Computed values

GGA-PBEsol run on NaTl2AlF6 (space group Fm-3m), neutral Al vacancy, pure-element reservoirs, 40-atom supercell finished: formation energy = 12.2 eV
AM05 run on SrTiVO5 (space group C2/c), Rb-for-Sr substitution, substituted fraction x = 1/4 (remark: doubtful: it includes the strain energy of another functional's geometry) finished: substitution energy = 2.3 eV
HSE06 run on Pb4Sn2S3Se3 (space group P1), Bi-for-Sn substitution (next to 2 S and 4 Se), substituted fraction x = 1/4 (remark: doubtful: it includes the strain energy of another functional's geometry) finished: substitution energy = 0.6 eV
r2SCAN+rVV10 run on NbCoGe (space group F-43m), (110) surface, 14.0 Å film (remark: doubtful: it includes the strain energy of another functional's geometry) finished: surface energy = 2.9 J/m2
SevenNet-0 (machine-learned potential) run on KRuTeO6 (space group P312) (remark: not the ground state) finished: formation energy = -1.2 eV/atom
r²SCAN run on SnSiGe2 (space group P1), Bi substituting for Ge (site 8 of 8), 1 in 16 finished: lattice constant a = 4.162 Å, lattice constant b = 7.267 Å, lattice constant c = 13.66 Å, mean distance from the doped site to its 4 nearest neighbours = 2.806 Å, change in volume per atom = 2.863 %
GGA-PBEsol run on FeNb2S6, neutral S vacancy (site 2 of 3) in a sheet, 27-atom cell finished: density of states within about 0.4 eV of the Fermi level = 0.402 states/eV per atom, spin polarisation near the Fermi level = -41.89 %, net spin moment of the cell = 6.16 μB, largest spin moment on one atom = 2.536 μB
SOGGA run on A15 Nb3Ge (space group Pm-3n), Ni substituting for Nb, 1 in 24 finished: substitution energy = 0.0 eV
GGA-PBEsol run on (100) BaPd2GeAs surface (space group I4/mmm), d_slab = 6.6 Å finished: work function = 3.7 eV
PET-OMat-S (machine-learned potential) run on Ca5Cu2In (space group Fmmm), neutral In-on-Ca antisite defect (14-fold site), pure-element reservoirs, 32-atom supercell finished: formation energy = -0.4 eV
GGA-PBEsol run on IrRhCuSi (space group F-43m), neutral Si vacancy, 32-atom cell (remark: doubtful: the average over energy may be far from the value at the Fermi level itself, and can even change the other way) finished: density of states within about 0.4 eV of the Fermi level = 0.752 states/eV per atom
HLE17 run on Ca3Ga3Si (space group P-1), neutral Ca vacancy (8-fold site), supercell of 28 atoms finished: density of states within about 0.4 eV of the Fermi level = 0.510 states/eV per atom
PET-OMat-S (machine-learned potential) run on La8P4Se2S (space group C2/m) finished: shear modulus (Hill average) = 33.10 GPa, Young's modulus (Hill average) = 84.42 GPa, highest zone-centre vibration of the computed cell = 259.5 cm⁻¹, energy of mixing from La8P4S3 and La8P4Se3 in the C2/m structure = 7.071 meV/atom, Poisson's ratio (Hill average) = 0.275, longitudinal speed of sound in a polycrystal = 4.434 km/s
LDA run on PtPd14Bi (space group Amm2), neutral Pd vacancy (site 6 of 7), supercell of 32 atoms finished: density of states within about 0.4 eV of the Fermi level = 1.520 states/eV per atom
r2SCAN+rVV10 run on Pd5Ni (space group C2/m) finished: net magnetic moment = 0.5 μB/atom
MACE-MPA-0 (machine-learned potential) run on (010) TlGaO2 surface (space group Ima2), d_slab = 4.0 Å finished: surface energy = 0.6 J/m2
HSE06 run on FeCo8Ni3 (space group P-31m) (remark: doubtful: it includes the strain energy of another functional's geometry) finished: formation energy = -0.1 eV/atom
CAM-B3LYP run on ilmenite-type CaSnO3, Re-for-Sn substitution, substituted fraction x = 1/8 (remark: doubtful) finished: computed widest gap near the Fermi level = 5.471 eV; vs experiment: undoped CaSnO3 (R-3): band gap = 4.4 eV (powder, optical absorption)
GGA-PBEsol run on Al2Ge2O7 (space group C2/c) finished: computed smallest direct gap = 3.381 eV
GGA-PBEsol run on Ba2Al (space group C2/m) finished: volume = 45 Å³/atom
HSE06 run on PtNi6Sn (space group P-6m2) (remark: doubtful: the cells may be in different spin or electronic states, so their differences needn't come from the stated change) finished: density of states within about 0.4 eV of the Fermi level = 0.435 states/eV per atom, spin polarisation near the Fermi level = -38.84 %, largest spin moment on one atom = 0.785 μB
HSE06 run on (11-20) AgAl6 surface (space group R-3m), d_slab = 7.2 Å finished: work function = 4.0 eV
vdW-DF3-opt1 run on CsIBr2 (space group R-3m), (11-20) surface, 16.1 Å film finished: surface energy = 0.2 J/m2
MACE-MPA-0 (machine-learned potential) run on (001) TiTa surface (space group P4/nmm), d_slab = 12.9 Å finished: surface energy = 1.5 J/m2
HSE06 run on (110) pyrite-type SiN2 surface, d_slab = 9.4 Å finished: mean distance to the nearest neighbour = 1.583 Å, distance between the film's outermost nuclei = 9.360 Å, shortest distance between two atoms = 1.438 Å
PET-OMat-S (machine-learned potential) run on (110) Pb2CdSSe2 surface (space group I4mm), d_slab = 11.9 Å finished: surface energy = 0.1 J/m2
AM05 run on Ba2Zr3O8 (space group C2/m), neutral Li interstitial, 26-atom cell finished: computed widest gap near the Fermi level = 3.752 eV, computed gap between filled and empty levels = 0.000 eV
r²SCAN run on Cu3SiTe4 (space group I-42m), Li-for-Cu substitution (site 2 of 2), substituted fraction x = 1/12 finished: lattice constant a = 5.888 Å, lattice constant c = 11.93 Å, mean distance from the doped site to its 4 nearest neighbours = 2.642 Å, change in volume per atom = 0.904 %
r²SCAN run on MgAc2O4 (space group I4/mmm), (100) surface, 9.8 Å film finished: ionization energy = 3.8 eV
r²SCAN run on MoRh2 (space group Cmcm), neutral Mo-on-Rh antisite (next to 4 Mo and 8 Rh), 36-atom cell, Rh-rich finished: formation energy = 1.3 eV
GGA-PBEsol run on Tl2HgBr4 (space group C2/m) finished: formation energy = -0.8 eV/atom
r²SCAN run on Ag4AlInGa2S8 (space group C2/m) finished: formation energy = -0.6 eV/atom